First-principles data

compound & symmetry & case & functional & result & measured \\
\hline
hexagonal Ga$_4$ScZr & P6/mmm & - & DFT-r2SCAN & average DOS within approximately ±0.2 eV of the Fermi level 0.269 states/eV per atom & - \\
trigonal CdIn$_6$Sr$_2$ & P-3m1 & - & DFT-PBEsol & unit cell dimension a 6.526 Å; c 6.605 Å; mass density 6.656 g/cm³; average nearest-neighbor distance 3.072 Å & - \\
CsCl-type TiPt & - & at 16 GPa & EAM (force field) & V/N 15 Å3/atom & TiPt (Pm-3m) at ambient pressure: volume 16.26 Å³/atom (diffraction) \\
tetragonal Bi$_3$CuRh$_4$La$_2$ & P-4m2 & - & DFT-PBEsol & average DOS within approximately ±0.2 eV of the Fermi level 0.577 states/eV per atom; Hill shear modulus 22.09 GPa; Young's modulus E in the Hill approximation 62.30 GPa; second-order elastic constant C$_{11}$ 145.8 GPa; second-order elastic constant C$_{12}$ 81.99 GPa; second-order elastic constant C$_{13}$ 114.0 GPa & - \\